monoclinic Ti2CN [C2/m, No. 12] | PET-OMat-S (machine-learned potential) | cell volume per atom: 10 Å^3/atom
hexagonal TaPbSe2 [P-6m2, No. 187] | DFT-LDA | cell volume per atom: 23 Å^3/atom; vs observed: volume = 23.96 Å³/atom (diffraction)
In3PAsSb [Imm2] | PET-OMAD-S+D3(BJ) (machine-learned potential) | cell volume per atom: 28 Å^3/atom
monoclinic La8O8TeSSe2 [C2/m, No. 12] | DFT (PBEsol) | cell volume per atom: 20 Å^3/atom
rhombohedral cobalt monoaluminide (CoAl) [R-3m, No. 166] | DFT (PBE) | cell volume per atom: 13 Å^3/atom
monoclinic Sc3AlN4 [C2/m, No. 12] | PET-OMAD-S (machine-learned potential) | cell volume per atom: 10 Å^3/atom
trigonal Zn2SeTe [P3m1, No. 156] | DFT (PBEsol) | cell volume per atom: 25 Å^3/atom
monoclinic HfGe3O8 [P2/m, No. 10] | DFT (PBEsol) | cell volume per atom: 10 Å^3/atom
monoclinic SnSiO4 [C2, No. 5] | DFT (PBE) | cell volume per atom: 19 Å^3/atom
monoclinic ZrSn3Si4S2O14 [Pm, No. 6] | DFT (PBE) | cell volume per atom: 13 Å^3/atom
rhombohedral elemental sodium (Na) [R-3m, No. 166] | WC | cell volume per atom: 36 Å^3/atom; vs observed: Na (Im-3m): volume = 37.71 Å³/atom (5 K, diffraction)
trigonal Ba3SrTa2O9 [P-3m1, No. 164] | DFT (PBE) | cell volume per atom: 16 Å^3/atom; vs observed: Ba3SrTa2O9 (P63/mmc): volume = 16.34 Å³/atom (diffraction)
trigonal CdZn5S6 [P3m1, No. 156] | DFT-LDA | cell volume per atom: 19 Å^3/atom
alpha-quartz silicon(IV) oxide [P3_221, No. 154] | Tersoff (force field) | cell volume per atom: 14 Å^3/atom; vs observed: volume = 12.56 Å³/atom (diffraction)
rhombohedral TlIn [R-3m, No. 166] | revPBE | cell volume per atom: 31 Å^3/atom
monoclinic silver antimony disulfide (AgSbS2) [C2/c, No. 15] | MACE-MPA-0 (machine-learned potential) | cell volume per atom: 23 Å^3/atom; vs observed: AgSbS2 (Cc): volume = 23.17 Å³/atom (diffraction)
rhombohedral Mg4ZnCd3Te8 [R3m, No. 160] | DFT (PBEsol) | cell volume per atom: 33 Å^3/atom
monoclinic W3NbC3 [Cm, No. 8] | DFT (PBE) | cell volume per atom: 12 Å^3/atom
hexagonal ScOs2 [P6_3/mmc, No. 194] | DFT (PBEsol) | cell volume per atom: 16 Å^3/atom
orthorhombic ZrTiSi2 [Pmn2_1, No. 31] | DFT (PBEsol) | cell volume per atom: 16 Å^3/atom
orthorhombic Pt2Pd3 [Immm, No. 71] | MACE-MPA-0 (machine-learned potential) | cell volume per atom: 15 Å^3/atom
monoclinic Pt3SSe5 [Cm, No. 8] | PBE+D3(BJ) | cell volume per atom: 19 Å^3/atom
spinel cadmium indium oxide [Fd-3m, No. 227] | r2SCAN meta-GGA | cell volume per atom: 14 Å^3/atom; vs observed: volume = 13.75 Å³/atom (diffraction)
cubic boron nitride (BN) [F-43m, No. 216] | DFT-LDA | cell volume per atom: 6 Å^3/atom; vs observed: volume = 5.91 Å³/atom (diffraction)
tetragonal RuIr [P4/mmm, No. 123] | DFT (PBEsol) | cell volume per atom: 14 Å^3/atom
trigonal MgZn2S2Se [P3m1, No. 156] | PET-OMAD-S+D3(BJ) (machine-learned potential) | cell volume per atom: 21 Å^3/atom
rhombohedral BaTiO3 [R3m] | rigid-ion Morse (force field) (remark: doubtful) | cell volume per atom: 13 Å^3/atom; vs observed: volume = 12.85 Å³/atom (diffraction)
trigonal CuAl3 [P-3m1, No. 164] | SevenNet-0 (machine-learned potential) (remark: doubtful: it relaxed to a cell whose proportions differ from the given one's by over 8%) | cell volume per atom: 15 Å^3/atom
hexagonal Li3Ag [P6_3/mmc, No. 194] | PET-OMAD-S (machine-learned potential) | cell volume per atom: 17 Å^3/atom
tetragonal Ti2CSe2 [I4/mmm, No. 139] | optB88-vdW | cell volume per atom: 20 Å^3/atom
tetragonal SnPbSe2 [P4/mmm, No. 123] | MACE-MPA-0 (machine-learned potential) | cell volume per atom: 29 Å^3/atom
tetragonal Sr2ZrTiO6 [I4/m, No. 87] | DFT (PBEsol) | cell volume per atom: 13 Å^3/atom